Compound	Space group	Case	experiment	Functional	Remark	Atomic volume [Å3/atom]
ZnTeO4	No. 13	4 GPa	-	r2SCAN meta-GGA	-	10.9
K2SrTa2O7	I4/mmm	at 6 GPa	K2SrTa2O7 (I4/mmm) at ambient pressure: volume = 14.42 Å³/atom (diffraction)	r2SCAN meta-GGA	-	13.7
BaCdPH	No. 186	-	-	r2SCAN meta-GGA	-	23.3
La2SbSe	No. 166	-	-	r2SCAN meta-GGA	-	31.8
Pb4S2SeTe	I-42m	-	-	r2SCAN meta-GGA	-	39.6
Pt5In	No. 189	biaxially strained by -1.6% in the (0001) plane	-	vdW-DF-cx	-	15.6
ZnSnP2	P-4m2	-	-	r2SCAN meta-GGA	-	22.6
ZrAg5	No. 189	-	-	DFT (PBEsol)	-	17.4
8H-SiC	-	uniaxial strain ∥ [1-100]: +1.5%	unstrained SiC (8-layer polytype, P63mc): volume = 10.34 Å³/atom (diffraction)	DFT-LDA	-	10.3
TlAsTe2	No. 160	-	-	DFT (PBEsol)	-	29.6
Zr2CrFe3	R-3m	-	-	DFT-LDA	not the ground state; doubtful: it relaxed to a cell whose proportions differ from the given one's by over 8%	13.2
HfSSe	No. 156	-	-	r2SCAN+D3(BJ)	-	23.7